DFT results

Rb2MnHgCl6 (Fm-3m) | DFT (PBEsol) (remark: not the ground state) | Poisson's ratio (Hill average): 0.372 | longitudinal speed of sound in a polycrystal: 3.523 km/s | transverse speed of sound in a polycrystal: 1.593 km/s | elastic Debye temperature: 179.1 K
Ir7Ga (Fm-3m) | HSE06 hybrid DFT | Poisson's ratio (Hill average): 0.251
Co5Ir7 (Cmmm) | DFT (PBEsol) | Poisson's ratio (Hill average): 0.249 | longitudinal speed of sound in a polycrystal: 5.537 km/s | transverse speed of sound in a polycrystal: 3.201 km/s | elastic Debye temperature: 455.1 K
Cs2GeBr6 (Fm-3m) | DFT (PBEsol) | Poisson's ratio (Hill average): 0.266 | longitudinal speed of sound in a polycrystal: 2.066 km/s | transverse speed of sound in a polycrystal: 1.167 km/s | elastic Debye temperature: 119.8 K
Mn2Fe2PdNi5 (Pmmm) | r2SCAN meta-GGA | Poisson's ratio (Hill average): 0.320 | longitudinal speed of sound in a polycrystal: 5.585 km/s | transverse speed of sound in a polycrystal: 2.876 km/s | elastic Debye temperature: 419.4 K
FeCoPt2 (Cm) | DFT (PBEsol) | Poisson's ratio (Hill average): 0.345 | longitudinal speed of sound in a polycrystal: 4.710 km/s | transverse speed of sound in a polycrystal: 2.293 km/s | elastic Debye temperature: 324.6 K
L12 Fe3Ni (Pm-3m) | DFT (PBEsol) | Poisson's ratio (Hill average): 0.255 | longitudinal speed of sound in a polycrystal: 5.681 km/s | transverse speed of sound in a polycrystal: 3.257 km/s | elastic Debye temperature: 491.0 K
Sc4Mn4Pb3Si (I4mm) | r2SCAN meta-GGA | Poisson's ratio (Hill average): 0.241 | longitudinal speed of sound in a polycrystal: 4.519 km/s | transverse speed of sound in a polycrystal: 2.639 km/s | elastic Debye temperature: 317.0 K
Nb2MnFe2Al (Cmcm) | r2SCAN meta-GGA | Poisson's ratio (Hill average): 0.246 | longitudinal speed of sound in a polycrystal: 6.492 km/s | transverse speed of sound in a polycrystal: 3.770 km/s | elastic Debye temperature: 518.2 K
antiperovskite Ti3TlC | vdW-DF-cx | Poisson's ratio (Hill average): 0.260 | longitudinal speed of sound in a polycrystal: 5.894 km/s | transverse speed of sound in a polycrystal: 3.357 km/s | elastic Debye temperature: 449.1 K
SrCaGe (P4/nmm) | r2SCAN meta-GGA (remark: doubtful) | Poisson's ratio (Hill average): 0.240
A15 W3Si | HSE06 hybrid DFT | Poisson's ratio (Hill average): 0.280 | longitudinal speed of sound in a polycrystal: 5.626 km/s | transverse speed of sound in a polycrystal: 3.111 km/s | elastic Debye temperature: 421.0 K
ScMnS2 (P4/mmm) | DFT (PBEsol) | Poisson's ratio (Hill average): 0.267 | longitudinal speed of sound in a polycrystal: 5.923 km/s | transverse speed of sound in a polycrystal: 3.340 km/s | elastic Debye temperature: 433.6 K
Ba2RuAlO6 (Fm-3m) | r2SCAN meta-GGA (remark: not the ground state) | Poisson's ratio (Hill average): 0.254 | longitudinal speed of sound in a polycrystal: 6.815 km/s | transverse speed of sound in a polycrystal: 3.911 km/s | elastic Debye temperature: 560.1 K
Ca4FeMnNiC5 (Cm) | DFT (PBEsol) | Poisson's ratio (Hill average): 0.309 | longitudinal speed of sound in a polycrystal: 6.194 km/s | transverse speed of sound in a polycrystal: 3.254 km/s | elastic Debye temperature: 435.1 K
MgSc3S (Pm-3m) | DFT (PBEsol) | Poisson's ratio (Hill average): 0.225
BaPtGa (P2_13) | DFT (PBEsol) | Poisson's ratio (Hill average): 0.405 | longitudinal speed of sound in a polycrystal: 2.948 km/s | transverse speed of sound in a polycrystal: 1.177 km/s | elastic Debye temperature: 133.5 K
Ti5Cu3 (Im-3m) | MACE-MPA-0 (machine-learned potential) | Poisson's ratio (Hill average): 0.337 | longitudinal speed of sound in a polycrystal: 5.280 km/s | transverse speed of sound in a polycrystal: 2.621 km/s | elastic Debye temperature: 356.4 K
Ni2SnS4 (Fd-3m) | PET-OMat-S (machine-learned potential) | Poisson's ratio (Hill average): 0.428
In3Se4 (Fd-3m) | PET-MAD-S 1.6 (machine-learned potential) | Poisson's ratio (Hill average): 0.369 | longitudinal speed of sound in a polycrystal: 3.605 km/s | transverse speed of sound in a polycrystal: 1.643 km/s | elastic Debye temperature: 182.2 K
CoMgIn3 (Pm-3m) | PET-OMat-S (machine-learned potential) | Poisson's ratio (Hill average): 0.355
ZrAuGa (F-43m) | HSE06 hybrid DFT | Poisson's ratio (Hill average): 0.305 | longitudinal speed of sound in a polycrystal: 4.618 km/s | transverse speed of sound in a polycrystal: 2.446 km/s | elastic Debye temperature: 297.8 K
Ir4As4Te3Se (R3) | DFT (PBEsol) | Poisson's ratio (Hill average): 0.249 | longitudinal speed of sound in a polycrystal: 5.123 km/s | transverse speed of sound in a polycrystal: 2.963 km/s | elastic Debye temperature: 366.5 K
Lu6In2O (Fm-3m) | MACE-MPA-0 (machine-learned potential) | Poisson's ratio (Hill average): 0.260 | longitudinal speed of sound in a polycrystal: 3.189 km/s | transverse speed of sound in a polycrystal: 1.816 km/s | elastic Debye temperature: 209.4 K
SrPb3 (Pm-3m) | DFT (PBEsol) | Poisson's ratio (Hill average): 0.261 | longitudinal speed of sound in a polycrystal: 2.740 km/s | transverse speed of sound in a polycrystal: 1.557 km/s | elastic Debye temperature: 165.5 K; vs observed: Debye temperature = 135 K (by heat capacity, on a polycrystal)
A15 V3Pt (Pm-3n) | HSE06 hybrid DFT | Poisson's ratio (Hill average): 0.291 | longitudinal speed of sound in a polycrystal: 6.196 km/s | transverse speed of sound in a polycrystal: 3.366 km/s | elastic Debye temperature: 469.4 K
rock-salt CdTe (Fm-3m) | DFT (PBEsol) | Poisson's ratio (Hill average): 0.329 | longitudinal speed of sound in a polycrystal: 3.421 km/s | transverse speed of sound in a polycrystal: 1.727 km/s | elastic Debye temperature: 192.0 K; vs observed: CdTe (F-43m): longitudinal speed of sound = 3.08 km/s; CdTe (cubic, F-43m): Debye temperature = 160 K; CdTe (zincblende, F-43m): Poisson's ratio = 0.41, transverse speed of sound = 1.7 km/s (300 K)
VSnGe (P3212) | HSE06 hybrid DFT | Poisson's ratio (Hill average): 0.239 | longitudinal speed of sound in a polycrystal: 5.261 km/s | transverse speed of sound in a polycrystal: 3.081 km/s | elastic Debye temperature: 395.5 K
CsKSiF6 (F-43m) | DFT (PBEsol) (remark: doubtful) | Poisson's ratio (Hill average): 0.358 | transverse speed of sound in a polycrystal: 1.352 km/s | elastic Debye temperature: 174.8 K
B20 PtAl (P2_13) | r2SCAN meta-GGA | Poisson's ratio (Hill average): 0.320 | longitudinal speed of sound in a polycrystal: 4.980 km/s | transverse speed of sound in a polycrystal: 2.561 km/s | elastic Debye temperature: 350.1 K
RuCd6 (Fm-3m) | PET-OMat-S (machine-learned potential) | Poisson's ratio (Hill average): 0.318 | longitudinal speed of sound in a polycrystal: 3.689 km/s | transverse speed of sound in a polycrystal: 1.907 km/s | elastic Debye temperature: 229.4 K
Pd5O8 (F-43m) | DFT (PBEsol) | Poisson's ratio (Hill average): 0.393 | longitudinal speed of sound in a polycrystal: 5.021 km/s | transverse speed of sound in a polycrystal: 2.105 km/s | elastic Debye temperature: 304.5 K